DFT results

- MgIn2SiN4 (I-42m), +2.4% biaxial strain in the (001) plane: r2SCAN electron effective mass 0.20 electron masses
- LaFeGa5 (P4/mmm): LDA (remark: not the ground state; doubtful: it includes the strain energy of another functional's geometry) formation energy -0.40 eV per atom
- C10H5FN2 (P-1), at 1.5 GPa: r2SCAN+D3(BJ) volume 10.0 Å³ per atom; vs experiment: C10H5FN2 (P-1) at ambient pressure: volume 11.77 Å³/atom (293 K, diffraction)
- TlFeCl6 (R-3): PBEsol formation energy -0.67 eV per atom